Calculated properties

[r2SCAN] AlPd2Pt (space group P4/mmm, No. 123), lattice parameters set to PtPd2In values: density of states within about 0.2 eV of the Fermi energy = 0.781 states/eV per atom, Fermi velocity averaged over the Fermi surface = 3.733 10⁵ m/s
[r2SCAN] B2AsP (space group R3m, No. 160), periodic 2/2 multilayer: direction-averaged lattice contribution to the thermal conductivity at 300 K = 315.2 W m-1 K-1, lattice thermal conductivity κ_⊥ (normal to c) at 300 K = 399.6 W m-1 K-1, c-axis κ_lat at 300 K = 146.4 W m-1 K-1, isotropic average of the lattice thermal conductivity tensor at 300 K in the absence of isotopic disorder = 338.1 W m-1 K-1
[PBEsol] MnK2Cl4Br2 (space group I4/mmm, No. 139): cell volume per atom = 26.1 Å³/atom
[PBEsol] PtW5 (space group Cmmm, No. 65): lowest Γ-point phonon frequency excluding acoustic modes (imaginary reported as negative) = 44.65 cm^-1
[rVV10] VHf2Se4Te2 (space group P3m1, No. 156): density of states within about 0.2 eV of the Fermi energy = 0.420 states/eV per atom, spin polarization P close to the Fermi level = 61.20 %, Hill shear modulus = 18.55 GPa, VRH Young's modulus = 46.84 GPa, elastic stiffness c11 = 82.97 GPa, elastic stiffness c12 = 27.12 GPa
[r2SCAN] Cs2Sr2BiAs (space group P4mm) (remark: without LO-TO splitting): highest optical phonon frequency at Γ = 141 cm^-1
[r2SCAN] V3C (space group Cmcm, No. 63): cell length a = 2.979 Å, lattice constant b = 8.471 Å, c lattice constant = 6.799 Å, ρ = 6.382 g cm⁻³, mean NN distance = 2.182 Å
[PBEsol] AgNi2Pt3 (space group P4/mmm, No. 123): ρ = 16.25 g cm⁻³, mean NN distance = 2.606 Å, cell length a = 2.720 Å, c lattice constant = 11.20 Å, mean bond length between the Ag site and its 12 nearest neighbours = 2.818 Å
[HSE06] Cu3VS2Te2 (space group Cmm2): theoretical lowest direct band-gap energy E_dir = 1.603 eV
[PET-MAD-S 1.6 (machine-learned potential)] Ga4BP5 (space group I-4m2, No. 119): lowest Γ-point phonon frequency excluding acoustic modes (imaginary reported as negative) = 86.92 cm^-1, direction-averaged lattice contribution to the thermal conductivity at 300 K = 38.48 W m-1 K-1, lattice thermal conductivity κ_⊥ (normal to c) at 300 K = 43.18 W m-1 K-1, isotropic average of the lattice thermal conductivity tensor at 300 K in the absence of isotopic disorder = 40.60 W m-1 K-1
[r2SCAN+D3(BJ)-ATM+SOC] Ti6MoAlC4 (space group P-6m2): density of states within about 0.4 eV of the Fermi energy = 0.460 states/eV per atom
[r2SCAN] calcium difluoride (space group Fm-3m, No. 225), starting from the CaF2 prototype (remark: without LO-TO splitting): highest optical phonon frequency at Γ = 331 cm^-1; vs expt.: highest zone-centre phonon = 323 cm⁻¹ (fluorite, single crystal, 300 K, Raman spectroscopy)
[HSE06] AsNO (space group P-4, No. 81), lattice parameters set to PNO values: theoretical lowest direct band-gap energy E_dir = 3.924 eV
[WC] L12 Pt3Zr: lowest Γ-point phonon frequency excluding acoustic modes (imaginary reported as negative) = 114.8 cm^-1
[PBEsol] AlNiCrTi (space group F-43m, No. 216) (remark: without LO-TO splitting): highest optical phonon frequency at Γ = 334 cm^-1
[r2SCAN] Sn2ZrHfSe8 (space group I-4m2, No. 119): theoretical E_g = 0.36 eV
[r2SCAN+SOC] TaW2MoN4 (space group Amm2): density of states within about 0.2 eV of the Fermi energy = 0.419 states/eV per atom
[HSE06] LaSeO3H (space group P21/m, No. 11): ΔE_f = -1.59 eV atom⁻¹
[PBEsol] Cd4ZnSSe4 (space group Imm2, No. 44): cell volume per atom = 26.2 Å³/atom
[SCAN] GaBaGe (space group P-6m2, No. 187): density of states within about 0.2 eV of the Fermi energy = 0.444 states/eV per atom, Fermi velocity averaged over the Fermi surface = 5.894 10⁵ m/s
[PET-OMat-S (machine-learned potential)] Al3BP3As (space group Pmm2, No. 25), +1% biaxial (001) strain at constant perpendicular cell length: E_strain = 2.301 meV per atom, average in-plane stress (tensile positive) = 1.907 GPa
[PBEsol] CsCl-type iron monosilicide (remark: without LO-TO splitting): highest optical phonon frequency at Γ = 330 cm^-1; vs expt.: FeSi (cubic B20, P213): highest zone-centre phonon = 454 cm⁻¹ (single crystal, 4 K, far-infrared reflectivity)
[vdW-DF3-opt1] AuScS2 (space group R3m, No. 160): average electron effective mass = 0.41 m₀
[r2SCAN] MgSnO3 (space group R32) (remark: without LO-TO splitting): highest optical phonon frequency at Γ = 667 cm^-1
[PET-MAD-S 1.6 (machine-learned potential)] ZnCuSr2 (space group R3m, No. 160) (remark: without LO-TO splitting): highest optical phonon frequency at Γ = 168 cm^-1
[PBEsol+D3(BJ)] SnSTe (space group P63mc, No. 186), under uniaxial strain of +2% in the [1-100] direction, other dimensions fixed: density of states within about 0.2 eV of the Fermi energy = 0.278 states/eV per atom
[PBEsol] SrS2 (space group Immm): cell volume per atom = 25.5 Å³/atom
[SevenNet-l3i5 (machine-learned potential)] NiCo4Fe (space group P3m1, No. 156): elastic stiffness c44 = 87.66 GPa, ν_H = 0.289, v_L (polycrystal) = 6.079 km s⁻¹, transverse elastic wave velocity in the polycrystal = 3.311 km s⁻¹, elastic-constant Debye temperature T_D = 500.8 K
[AM05+SOC] SnGe2C2 (space group Imm2, No. 44) (remark: doubtful: it includes the strain energy of another functional's geometry): ΔE_f = 1.10 eV atom⁻¹
[r2SCAN+D3(BJ)] Lu2Ba3S6 (space group I4/mmm, No. 139): low-frequency dielectric constant = 21.1
[r2SCAN+D3(BJ)] Zn6Te5S (space group Cm, No. 8), (001) biaxial strain, ε = +1%: lowest Γ-point phonon frequency excluding acoustic modes (imaginary reported as negative) = 36.00 cm^-1
[AM05] ordered GaAs0.5Sb0.5 (space group P4/nmm, No. 129), lattice parameters set to In2AsSb values: density of states within about 0.2 eV of the Fermi energy = 0.395 states/eV per atom